First-principles data

At the r2SCAN meta-GGA level, Pt6InGe [Fmmm] shows a volume of 15.8 Å³ per atom.

According to SevenNet-0 (machine-learned potential), CoCu4In [F-43m] (+0.8% biaxial strain in the (001) plane) has a volume of 13.5 Å³ per atom.

At the GGA-PBEsol level, YInCO [P63mc] shows a volume of 15.4 Å³ per atom.

At the GGA-PBEsol level, NbTaC2 [P2/m] (P2/m-type ordering) shows a density of states within about 0.4 eV of the Fermi level of 0.333 states/eV per atom.

At the HISS level, Al6MnSi2 [P-62m] shows a bulk modulus of 112 GPa.

According to HSE06 hybrid DFT, La4N2O3 [C2/m] (+1.6% isotropic strain within the (001) plane) has a calculated band gap of 2.75 eV.

According to r2SCAN meta-GGA, RuScSr2O6 [C2/m] has a formation energy of -2.80 eV per atom.

According to SCAN, LiNiMg2 [Fm-3m] has a formation energy of -0.11 eV per atom.

According to mBJ, Al3CuAs2Te2 [P-4m2] (remark: doubtful) has a hole mass (harmonic mean over directions) of 0.459 m_e.

According to r2SCAN+rVV10, GeSbTe3 [P2_1/m] (remark: doubtful) has a density of states within about 0.2 eV of the Fermi level of 0.534 states/eV per atom.

According to GGA-PBEsol, Si3As4 [P-43m] (remark: doubtful: the gap is so narrow that the bands may be inverted) has a hole mass (harmonic mean over directions) of 0.306 m_e.

According to GGA-PBEsol, silver gallium sulfide [P3m1] (lattice fixed to that of AgAlS2) has a shear modulus (Hill average) of 28.45 GPa, a Young's modulus (Hill average) of 77.65 GPa, an elastic constant C11 of 135.3 GPa, an elastic constant C12 of 64.59 GPa and an elastic constant C13 of 66.17 GPa. Measurements on unstrained AgGaS2 (I-42d) find a shear modulus of 19 GPa and a Young's modulus of 52 GPa.

According to HSE06 hybrid DFT, NaCaClBr2 [Cmcm] has a calculated band gap of 5.58 eV.

At the r2SCANh level, La2MgSiSe6 [R-3] shows a calculated smallest direct gap of 1.364 eV.

According to B3PW91, alpha-strontium metasilicate (under uniaxial strain of -1.2% in the [010] direction) has a calculated band gap of 6.78 eV.

At the revM11 level, Hg2Cd2MgSe5 [I-4m2] (+1.6% biaxial strain in (001), no Poisson relaxation) (remark: doubtful: the k-mesh, or the interpolation on it, may be too coarse) shows a calculated smallest direct gap of 6.021 eV.

According to GGA-PBEsol, HgCdSSe [Pmm2] has a volume of 26.9 Å³ per atom.

According to r2SCAN meta-GGA, SnScBaF [P4/nmm] has a calculated smallest direct gap of 0.658 eV.

At the GGA-PBEsol level, MgVO3 [Cmcm] (+1.6% biaxial strain in the (100) plane) shows a volume of 14.2 Å³ per atom. In the lab, unstrained MgVO3 (Cmmm) shows a volume of 13.88 Å³/atom (diffraction).

At the rev-vdW-DF2 level, Ta2Zr3Hf3N2 [Fmmm] shows a density of states within about 0.2 eV of the Fermi level of 0.593 states/eV per atom.

According to GGA-PBEsol, CdBaNH [P6_3mc] has a median energy of the optical transitions of 4.014 eV and a hole mass (harmonic mean over directions) of 1.099 m_e.

At the G0W0+BSE level, AlKSe2 [I-42d] (at 4 GPa) shows a refractive index at 589 nm with excitons of 2.327.

At the rev-vdW-DF2 level, SnPSe [Pnna] (-3% isotropic strain within the (001) plane) shows a volume of 26.7 Å³ per atom.

According to HSE06 hybrid DFT, Al4In2As3P3 [P3m1] (-0.75% isotropic strain within the (0001) plane) has a lattice constant a of 4.007 Å, a lattice constant c of 19.89 Å, a density of 3.933 g/cm³, a mean distance to the nearest neighbour of 2.418 Å, a shortest distance from As to its first shell of neighbours of 2.438 Å and a longest distance from As to its first shell of neighbours of 2.631 Å.